Computed values

Crystal & Symmetry & System & Functional & Result & experiment \\
\hline
Pb₄La₂O₇ & P-1, triclinic & - & an independent-particle absorption spectrum (r2SCAN, shifted to HSE06's gap) & computed absorption onset relative to the band gap 0.09 eV; double refraction for 589 nm light 0.103; real part of the complex refractive index at 589 nm 2.24 & - \\
PtTiO₄(100) surface & Cmmm, orthorhombic & - & r2SCAN & surface energy γ 1.5 J m⁻² & - \\
CsTlBr₃ & Fm-3m, cubic & - & Boltzmann transport at a constant relaxation time (r2SCAN's bands fitted to HSE06's, with spin-orbit coupling) & (S²σ)_max for electron doping (CRTA, τ = 10 fs, T = 600 K) 23.2 μW/(cm K²); best-axis power factor S²σ at optimal electron doping at 600 K for a relaxation time of 10 fs 23.2 μW/(cm K²); p-type power factor maximised over carrier concentration at 600 K for a 10 fs scattering time 44.1 μW/(cm K²); p-type PF_max (best axis, 600 K, τ = 10 fs) 44.1 μW/(cm K²); intrinsic (undoped) thermoelectric power at 600 K -181 uV/K; conductivity effective mass m*_c at 600 K for an electron concentration of 10²¹ cm⁻³ 0.39 mₑ & - \\
IrGaSi & Aea2, orthorhombic & - & r2SCAN & magnetization M 0.0 μB per atom & - \\
InGeSiP & Pmn2₁, orthorhombic & - & r2SCAN+rVV10 & elastic modulus 116 GPa & - \\
Hf₂Ti₃GeO₁₂ & P-1, triclinic & temperature: 300 & Boltzmann equation in r2SCAN & minimum over directions of the lattice thermal conductivity κ_l at 300 K from r2SCAN Boltzmann transport 2.27 W/(m K); r2SCAN Boltzmann-transport lattice thermal conductivity anisotropy (highest/lowest direction) at 300 K 1.59; mode-averaged phonon linewidth normalized by frequency at 300 K with the r2SCAN meta-GGA 2.5 %; relative coherence contribution to the lattice thermal conductivity at 300 K (BTE, r2SCAN) 28.00 % & - \\
KV₃Mo₂O₁₄ & Cm, monoclinic & - & r2SCAN & enthalpy of formation -2.3 eV atom⁻¹ & - \\
LaBN₂(010) surface & Cmc2₁, orthorhombic & - & r2SCAN+rVV10 & surface energy γ 1.4 J m⁻² & - \\
TiGeO₄ & I-4m2, tetragonal & temperature: 300 & Boltzmann equation in the hybrid HSE06 & directionally averaged HSE06 κ_L at 300 K 21.8 W/(m K); smallest eigenvalue of κ_lat (HSE06, phonon BTE, T = 300 K) 17.59 W/(m K); max-to-min anisotropy ratio of the phonon thermal conductivity at 300 K from HSE06 BTE calculations 1.36; average phonon broadening relative to mode frequency at 300 K from the BTE with the HSE06 hybrid functional 1.49 %; off-diagonal share of the lattice thermal conductivity at 300 K in an HSE06 BTE calculation 1.50 % & - \\
Tb4Hf3O12 & P-1 & (10-1) surface & r2SCAN & surface energy γ 1.1 J m⁻² & - \\
Cd2SeS & I-42d & temperature: 300, grain: 50 & r2SCAN & r2SCAN-BTE phonon thermal conductivity at 300 K, maximised over all directions 7.63 W/(m K); r2SCAN-BTE orientationally averaged lattice thermal conductivity at 300 K in the isotopically pure limit 7.75 W/(m K); four-phonon scattering fraction for heat-carrying modes at 300 K from the Boltzmann transport equation with r2SCAN 37.0 %; MFP below which phonons contribute 50% of κ_lat at 300 K (r²SCAN, BTE) 211.4 nm; a-axis lattice thermal conductivity at 300 K (r2SCAN, phonon BTE) 7.59 W/(m K); b-axis lattice thermal conductivity at 300 K from the Boltzmann transport equation with r2SCAN 7.59 W/(m K) & - \\
LiAg₂VS₄ & Pmn2₁, orthorhombic & - & r2SCAN & B_0 44 GPa & - \\
2H-BaNiO₃ & - & - & r2SCAN+U & theoretical density 6.13 g/cm^3; decomposition energy (negative if stable) -69 meV/atom & - \\
Bi₂S₃ & Pnma, orthorhombic & - & HSE06+D3 & atomic volume 24 Å³/atom & volume = 24.91 Å³/atom (diffraction) \\
K₃CoO₄ & P2₁3, cubic & non-spin-polarized & r2SCAN+U & atomic volume 17 Å³/atom & - \\
Zr4Pd2N & Fd-3m & (111) surface & r2SCAN & surface energy γ 2.0 J m⁻² & - \\
Mg2HgTe3 & Fdd2 & temperature: 300 & Boltzmann equation in r2SCAN & mean κ_lat at T = 300 K obtained by solving the phonon Boltzmann equation with r2SCAN force constants 1.08 W/(m K); minimum over directions of the lattice thermal conductivity κ_l at 300 K from r2SCAN Boltzmann transport 0.98 W/(m K); r2SCAN Boltzmann-transport lattice thermal conductivity anisotropy (highest/lowest direction) at 300 K 1.20; average phonon broadening relative to mode frequency at 300 K from the BTE with the r2SCAN functional 2.57 % & - \\
K₃Cu₅Se₅ & C222₁, orthorhombic & - & r2SCAN+rVV10 & B_0 33 GPa & - \\
MgPa₂O₆ & Immm, orthorhombic & - & HSE06 & enthalpy of formation -3.6 eV atom⁻¹ & - \\
K₈ScS₄ & F-43m, cubic & - & r2SCAN+rVV10 & atomic volume 41 Å³/atom & - \\
W₂SiS₆ & P-3m1, trigonal & - & r2SCAN+rVV10 & theoretical density 5.99 g/cm^3; decomposition energy (negative if stable) 41 meV/atom; cohesive energy 5.27 eV atom⁻¹ & - \\
Rh₂IrTe₃(10-10) surface & P6₃/mmc, hexagonal & - & r2SCAN+rVV10 & electron work function 4.8 eV & - \\
phenakite-type Be₂GeO₄ & - & - & a learned potential, Reuss's bound at 300 K, on a structure that the potential relaxed and DFT didn't & Reuss bulk modulus at 300 K from a machine-learning interatomic potential 172.9 GPa & - \\
ZrSnS & P4/nmm, tetragonal & - & r2SCAN+rVV10 & B_0 111 GPa & - \\
Se₅S & P2/c, monoclinic & temperature: 300 & r2SCAN+rVV10 & κ_ph ∥ c (300 K, BTE, r2SCAN) 0.40 W/(m K) & - \\
SiO₂ & I-42d, tetragonal & - & r2SCAN, harmonic & lowest optical phonon frequency ω_opt(Γ) in r2SCAN (< 0 if imaginary) 143 1/cm; highest zone-centre mode frequency from r²SCAN, neglecting LO–TO splitting 1130 1/cm; r2SCAN minimum phonon frequency ω_min over cell-doubling modes (< 0 if imaginary) 37 1/cm; frequency of the leading phonon instability in r²SCAN (negative, 0 if no mode is unstable) 0 1/cm; upper limit of the r2SCAN phonon spectrum 1236 1/cm; ⟨ω_ph⟩ (r2SCAN) 568 1/cm & SiO2 (P42/mnm): highest zone-centre phonon = 966.2 cm⁻¹ (Raman) \\
CdZnInOF₅ & Pc, monoclinic & - & r2SCAN+rVV10 & theoretical density 5.64 g/cm^3; decomposition energy (negative if stable) 76 meV/atom; cohesive energy 3.86 eV atom⁻¹ & - \\
KAgS & Cmcm, orthorhombic & - & HSE06 & computed E_g^dir 2.67 eV; computed energy gap including spin-orbit interaction 2.57 eV & - \\
AlIrTeO₆ & P4₂nm, tetragonal & - & HSE06 & computed band gap E_g 2.0 eV & - \\
Mg8HgV6O24 & I-4 & temperature: 300 & Boltzmann equation in PET-MAD, on a structure that the potential relaxed and DFT didn't & MLIP-BTE ⟨κ_lat⟩ at 300 K 3.10 W/(m K); lattice thermal conductivity (LTC) along the highest-LTC direction, MLFF-based BTE, 300 K 3.46 W/(m K); min. principal κ_L (300 K, BTE, MLIP) 2.37 W/(m K); κ_L anisotropy (max/min) at 300 K from the phonon BTE with an ML potential 1.46; average isotopically pure lattice thermal conductivity at 300 K (BTE, machine-learning potential) 3.11 W/(m K); average phonon linewidth-to-frequency ratio at 300 K from the Boltzmann transport equation with a machine-learned interatomic potential 2.09 % & - \\
Sr₃Nb₄O₈Te & P2₁/m, monoclinic & temperature: 300 & Boltzmann equation in PET-MAD, on a structure that the potential relaxed and DFT didn't & MLIP-BTE ⟨κ_lat⟩ at 300 K 7.84 W/(m K); lattice thermal conductivity (LTC) along the highest-LTC direction, MLFF-based BTE, 300 K 10.97 W/(m K); min. principal κ_L (300 K, BTE, MLIP) 2.79 W/(m K); κ_L anisotropy (max/min) at 300 K from the phonon BTE with an ML potential 3.93; average isotopically pure lattice thermal conductivity at 300 K (BTE, machine-learning potential) 7.90 W/(m K); average phonon linewidth-to-frequency ratio at 300 K from the Boltzmann transport equation with a machine-learned interatomic potential 0.78 % & - \\
SbTe & P-3m1, trigonal & - & HSE06 with spin-orbit coupling & E_g (HSE06+SOC) 0.00 eV; E_inv (HSE06, negative for inverted bands) -0.34 eV; topological gap (HSE06) 0.00 eV & - \\